DFT results

HSE06 predicts that GaAl<sub>2</sub>InBAs<sub>5</sub> (#8) ((001) biaxial strain, ε<sub>∥</sub> = +3%, ε<sub>⊥</sub> = 0) has a computed band gap E<sub>g</sub> of 1.20 eV. DD-r2SCANH predicts that CdLi<sub>4</sub>N<sub>2</sub> (#166) has a computed band gap E<sub>g</sub> of 1.86 eV. r²SCAN gives ordered In<sub>0.25</sub>Al<sub>0.75</sub>N (#38) ((001) biaxial strain, ε<sub>∥</sub> = +3%, ε<sub>⊥</sub> = 0) a computed band gap E<sub>g</sub> of 2.21 eV. DD-RSH-CAM predicts that 8H-silicon carbide has a computed band gap E<sub>g</sub> of 2.89 eV. In experiments on it, the band gap is 2.86 eV (8H, indirect, exciton gap). SOGGA11-X predicts that Ge3Si11 (R3m) has a computed band gap E<sub>g</sub> of 2.78 eV. DD-RSH-CAM predicts that Zn<sub>2</sub>PN<sub>3</sub> (#36) (+2% axial strain in the [100] direction) has a computed band gap E<sub>g</sub> of 4.86 eV. In the lab, unstrained Zn2PN3 (Cmc21) shows a band gap of 3.8 eV (powder, 295 K, diffuse reflectance). DD-RSH-CAM predicts that Y<sub>2</sub>H<sub>2</sub>O<sub>2</sub>SeS (#6) (cell parameters taken from In<sub>2</sub>H<sub>2</sub>O<sub>2</sub>SeS) has a computed band gap E<sub>g</sub> of 4.08 eV. GGA-PBEsol gives ordered Mg<sub>0.75</sub>Zn<sub>0.25</sub>Se (#166) a computed band gap E<sub>g</sub> of 0.83 eV. DD-r2SCANH gives BiSbO4 (Cmc21) a computed band gap E<sub>g</sub> of 4.51 eV. mBEEF gives Al<sub>5</sub>Cu<sub>2</sub>Ru<sub>3</sub> (#123) a computed band gap E<sub>g</sub> of 0.00 eV. HSE06 predicts that Ga<sub>3</sub>Ta (#69) has a computed band gap E<sub>g</sub> of 0.00 eV. optB88-vdW predicts that MgHf2C (R-3m) has a computed band gap E<sub>g</sub> of 0.00 eV. r²SCAN predicts that tantalum monosulfide (#187) has a computed band gap E<sub>g</sub> of 0.00 eV. SCAN gives PtHf<sub>2</sub>S<sub>6</sub> (#164) a computed band gap E<sub>g</sub> of 1.01 eV. vdW-DF-C09 predicts that Cu<sub>4</sub>ZrMg (#216) has a computed band gap E<sub>g</sub> of 0.00 eV. LAK gives ordered BeCd<sub>0.5</sub>Hg<sub>0.5</sub>Se<sub>2</sub> (#82) a computed band gap E<sub>g</sub> of 2.02 eV. optB88-vdW predicts that MgNiRuZr (#216) (cell parameters taken from ZrRuNiIn) has a computed band gap E<sub>g</sub> of 0.00 eV. DD-RSH-CAM predicts that zinc-blende AlAs (F-43m) (+1.5% biaxial strain in the (001) plane, other dimensions held) has a computed band gap E<sub>g</sub> of 2.08 eV. In the lab, unstrained AlAs (F-43m) shows a band gap of 2.15 eV (300 K). HSE06 gives AuPtAg<sub>10</sub> (#69) (under biaxial strain of +3% in the (100) plane) a computed band gap E<sub>g</sub> of 0.00 eV. SCAN predicts that MgSbS2Br (C2/m) has a computed band gap E<sub>g</sub> of 2.11 eV. HISS+SOC gives Rh<sub>5</sub>W<sub>2</sub>Mo (#38) a computed band gap E<sub>g</sub> of 0.00 eV. GGA-PBEsol predicts that KNa2Au3P2 (R-3m) (+1.5% shear strain between [1-100] and [0001]) has a computed band gap E<sub>g</sub> of 0.20 eV. GGA-PBEsol gives iron diboride (#62) (external pressure of 15 GPa) a computed band gap E<sub>g</sub> of 0.43 eV. GW (G0W0 from r2SCAN) gives ordered HgCl<sub>1.5</sub>I<sub>0.5</sub> (#25) a computed band gap E<sub>g</sub> of 2.47 eV.